[r2SCAN] Zr-Tl compound Zr5Tl (#65), biaxially strained by +2.4% in the (010) plane: lattice parameter along the a axis = 4.569 Å, length of lattice vector b = 13.47 Å, unit-cell parameter c = 4.522 Å, crystallographic density D_x = 7.884 g/cm3, avg. NN distance r_NN = 3.179 Å, minimum first-shell coordination distance d_min of Zr = 3.176 Å
[HSE06+D3] PbH3Br (#36), at p = 2.5 GPa: lattice parameter along the a axis = 7.179 Å, length of lattice vector b = 5.604 Å, unit-cell parameter c = 8.423 Å, crystallographic density D_x = 5.686 g/cm3, avg. NN distance r_NN = 1.891 Å, minimum first-shell coordination distance d_min of Br = 2.544 Å
[HSE06+D3] ZrSn2PtSe8 (zirconium tin platinum selenide) (#10), at p = 2 GPa: lattice parameter along the a axis = 5.955 Å, length of lattice vector b = 7.384 Å, unit-cell parameter c = 6.521 Å, crystallographic density D_x = 6.692 g/cm3, avg. NN distance r_NN = 2.576 Å, minimum first-shell coordination distance d_min of Se = 2.484 Å
[r²SCAN+D3(BJ)] ZrTi3Te8 (zirconium titanium telluride) (#166): lattice parameter along the a axis = 7.629 Å, unit-cell parameter c = 20.70 Å, crystallographic density D_x = 5.995 g/cm3, avg. NN distance r_NN = 2.786 Å
[r²SCAN+rVV10] beta-PbO (Pbcm), +2% uniaxial strain along [010]: lattice parameter along the a axis = 5.911 Å, length of lattice vector b = 5.612 Å, unit-cell parameter c = 4.696 Å, crystallographic density D_x = 9.517 g/cm3, avg. NN distance r_NN = 2.234 Å, minimum first-shell coordination distance d_min of O = 2.234 Å [experiment: PbO (Pbcm): a = 5.489, b = 5.891, c = 4.775 Å (diffraction, on the paper's own axes); unstrained PbO (β, orthorhombic (massicot), Pbcm): density 9.6 g/cm³]
[r²SCAN+rVV10] PbIn2Cl2Br2 (#12), biaxially strained by +2.4% in the (001) plane: lattice parameter along the a axis = 15.73 Å, length of lattice vector b = 4.386 Å, unit-cell parameter c = 7.290 Å, crystallographic density D_x = 4.842 g/cm3, avg. NN distance r_NN = 2.981 Å, minimum first-shell coordination distance d_min of Pb = 2.895 Å
[r2SCAN] CsIrF6 (cesium iridium fluoride) (#166), uniaxial strain ∥ [0001]: -0.75%: lattice parameter along the a axis = 7.988 Å, unit-cell parameter c = 7.872 Å, crystallographic density D_x = 5.029 g/cm3, avg. NN distance r_NN = 2.050 Å, minimum first-shell coordination distance d_min of Ir = 1.903 Å, distance from iridium to the furthest atom in its first coordination sphere = 1.903 Å
[r2SCAN] Sn3Si2 (tin silicide) (#166), at p = 2 GPa: lattice parameter along the a axis = 4.280 Å, unit-cell parameter c = 52.57 Å, crystallographic density D_x = 4.926 g/cm3, avg. NN distance r_NN = 2.534 Å, minimum first-shell coordination distance d_min of Si = 2.330 Å, distance from silicon to the furthest atom in its first coordination sphere = 2.606 Å
[PBEsol] Pt-Cu-Al compound PtCu3Al (#44): lattice parameter along the a axis = 2.749 Å, length of lattice vector b = 3.415 Å, unit-cell parameter c = 13.43 Å, crystallographic density D_x = 10.87 g/cm3, avg. NN distance r_NN = 2.518 Å
[PBE+U] Li-Eu-Ga-Sn compound Li4Eu4GaSn3 (#186): lattice parameter along the a axis = 9.823 Å, unit-cell parameter c = 7.812 Å
[r2SCAN] Pd-Au-In compound Pd3Au3In2 (#47), uniaxial strain ∥ [001]: -1%: lattice parameter along the a axis = 4.139 Å, length of lattice vector b = 4.161 Å, unit-cell parameter c = 7.926 Å, crystallographic density D_x = 13.87 g/cm3, avg. NN distance r_NN = 2.843 Å, minimum first-shell coordination distance d_min of Pd = 2.816 Å
[r²SCAN+D3(BJ)] C4H12F4O2S2Sn2 (P-1), at 1.5 GPa: lattice parameter along the a axis = 5.393 Å, length of lattice vector b = 7.501 Å, unit-cell parameter c = 7.550 Å, crystallographic density D_x = 2.853 g/cm3, avg. NN distance r_NN = 1.383 Å, minimum first-shell coordination distance d_min of S = 1.537 Å [experiment: C4H12F4O2S2Sn2 (P-1): a = 5.672, b = 7.76, c = 7.88 Å (single crystal, 100 K, single-crystal X-ray diffraction, on the paper's own axes)]